{"compound": "ordered ZrTiGe0.5Si0.5", "space_group": "#99", "method": "LAK", "calculated band gap [eV]": 0.0}
{"compound": "Rb4Pd2SeS3", "space_group": "Cm", "method": "MACE-MPA-0 (machine-learned potential)", "mean atomic volume [A^3/atom]": 28}
{"compound": "HfMnF6", "space_group": "#148", "method": "r²SCAN+rVV10", "remark": "doubtful: it relaxed to a cell whose proportions differ from the given one's by over 8%", "E_form [eV per atom]": -3.6}
{"compound": "ordered Cs0.25K0.75HO", "space_group": "#1", "method": "DFT (PBEsol)", "remark": "doubtful: it relaxed to a cell whose proportions differ from the given one's by over 8%", "ε_s": 11}
{"compound": "B4CO4", "space_group": "#82", "method": "DFT (PBEsol)", "lowest Γ-point phonon frequency excluding acoustic modes (imaginary reported as negative) [cm^-1]": 474.3, "relative permittivity ε_r (electronic contribution, averaged over directions)": 3.817, "directionally averaged lattice thermal conductivity κ_L at 300 K [W/mK]": 150.8, "lattice contribution to the thermal conductivity normal to the c axis at 300 K [W/mK]": 152.2, "average lattice thermal conductivity of the isotopically pure crystal at 300 K [W/mK]": 160.8, "orientationally averaged refractive index in the long-wavelength limit": 1.954}
{"compound": "CdPb2S2Se", "space_group": "#8", "system": "under biaxial strain of +3% in the (001) plane", "method": "DFT (PBEsol)", "remark": "doubtful", "relative permittivity ε_r (electronic contribution, averaged over directions)": 13.71, "orientationally averaged refractive index in the long-wavelength limit": 3.702}
{"compound": "Zn2Cu2MgSr", "space_group": "#164", "method": "r2SCAN meta-GGA", "lowest Γ-point phonon frequency excluding acoustic modes (imaginary reported as negative) [cm^-1]": 83.84}
{"compound": "InY2CaC", "space_group": "#123", "method": "DFT (PBEsol)", "elastic stiffness c33 [GPa]": 116.8, "elastic stiffness c44 [GPa]": 44.36, "direction-averaged Drude plasma frequency [eV]": 2.494, "Drude ħω_p (ab-plane component) [eV]": 2.620, "mean ρ_0 × λ over crystal directions [10⁻¹⁶ Ω m²]": 20.07, "basal-plane ρλ [10⁻¹⁶ Ω m²]": 18.34}
{"compound": "L12 InPt3", "space_group": "#221", "method": "HISS", "mean atomic volume [A^3/atom]": 16, "experimental value": "volume 15.86 Å³/atom (diffraction)"}
{"compound": "niobium dioxyfluoride (NbO2F)", "space_group": "#74", "method": "GAM", "mean atomic volume [A^3/atom]": 15}
{"compound": "Al3Ga2Ta", "space_group": "#115", "system": "using the HfGa2Al3 cell parameters", "method": "r2SCAN meta-GGA", "density of electronic states g(E) within roughly 0.2 eV on either side of the Fermi level [states/eV per atom]": 0.401}
{"compound": "TaZrB4", "space_group": "#71", "method": "DFT-LDA", "mean atomic volume [A^3/atom]": 9}
{"compound": "CdZn2BeSe4", "space_group": "#111", "method": "DFT (PBEsol)", "m_e* [m_0]": 0.12}
{"compound": "RuIr3", "space_group": "Cmmm", "method": "DFT (PBEsol)", "bulk resistivity at room temperature [μΩ·cm]": 5}
{"compound": "Rh3RuMo2Si2", "space_group": "#107", "method": "DFT (PBEsol)", "E_form [eV per atom]": -0.5}
{"compound": "Bi7SbSe12", "space_group": "#6", "method": "r²SCAN+D3(BJ)", "mass per unit volume [g/cc]": 7.428, "mean nearest-neighbor separation [Å]": 2.758, "cell parameter a [Å]": 11.54, "cell length b [Å]": 4.103, "unit-cell edge length c [Å]": 11.95, "cell angle beta (conventional cell) [degrees]": 90.29}
{"compound": "FeLiBr4", "space_group": "#65", "method": "r2SCAN meta-GGA", "remark": "doubtful: it relaxed to a cell whose proportions differ from the given one's by over 8%", "m_e* [m_0]": 3.53}
{"compound": "Nb2Hf2N3", "space_group": "#139", "method": "r2SCAN meta-GGA", "E_form [eV per atom]": -1.5}
{"compound": "InZnAu4La", "space_group": "#119", "system": "using the SrAu4ZnIn cell parameters", "method": "r2SCAN meta-GGA", "density of electronic states g(E) within roughly 0.2 eV on either side of the Fermi level [states/eV per atom]": 0.358}
{"compound": "InSrBa2N", "space_group": "#123", "method": "HSE06 hybrid DFT", "calculated band gap [eV]": 0.0}
{"compound": "SnRu2Ti", "space_group": "#225", "system": "using the ZrRu2Sn cell parameters", "method": "optPBE-vdW", "remark": "without LO-TO splitting", "highest Γ-point phonon frequency [cm^-1]": 182}
{"compound": "CrInCaF6", "space_group": "#149", "method": "DFT (PBEsol)", "net magnetic moment μ [Bohr magnetons per atom]": 0.3}
{"compound": "ordered Sn0.25Si0.25Ge0.5", "space_group": "#42", "system": "under biaxial strain of +4.5% in the (010) plane", "method": "SOGGA", "density of electronic states g(E) within roughly 0.2 eV on either side of the Fermi level [states/eV per atom]": 0.111, "strain energy per atom [meV atom⁻¹]": 28.74, "mean biaxial stress (tension positive) [GPa]": 3.766}
{"compound": "rhombohedral lanthanum aluminate", "space_group": "#167", "method": "r²SCAN+D4", "calculated band gap [eV]": 4.4, "experimental value": "band gap 5.6 eV (perovskite)"}
{"compound": "CdCsAs", "space_group": "#12", "method": "r²SCAN+D3(BJ)", "remark": "doubtful", "relative permittivity ε_r (electronic contribution, averaged over directions)": 7.233, "orientationally averaged refractive index in the long-wavelength limit": 2.689}
{"compound": "Co2RhNi3Sc6", "space_group": "Immm", "method": "HSE06 hybrid DFT", "mean atomic volume [A^3/atom]": 16}
{"compound": "PbK2I4", "space_group": "#12", "system": "using the Rb2PbI4 cell parameters", "method": "HSE06 hybrid DFT", "calculated lowest direct band-gap energy E_dir [eV]": 3.204}
{"compound": "In2Zn2ScLu3", "space_group": "#107", "method": "DFT (PBEsol)", "mean atomic volume [A^3/atom]": 21}
{"compound": "chalcopyrite magnesium silicon arsenide", "space_group": "#122", "system": "biaxially strained by +1.6% in the (100) plane, cell otherwise fixed", "method": "EV93", "calculated band gap [eV]": 1.7, "experimental value": "unstrained MgSiAs2 (I-42d): band gap 1.83 eV"}
{"compound": "Cr2AgScO8", "space_group": "#119", "system": "at 2.5 GPa", "method": "M06", "calculated band gap [eV]": 2.7}
{"compound": "Cu4NiPd", "space_group": "#123", "method": "r2SCAN meta-GGA", "phonon-induced electrical resistivity parallel to the basal plane at 300 K [μΩ·cm]": 2.660, "ρ_ph(300 K) along c [μΩ·cm]": 2.766, "average distance an electron travels between collisions at 300 K [nm]": 34.18}
{"compound": "CsRb2Ir3S6", "space_group": "Cm", "system": "-1% biaxial strain in the (001) plane", "method": "r2SCAN meta-GGA", "remark": "without LO-TO splitting", "highest Γ-point phonon frequency [cm^-1]": 370}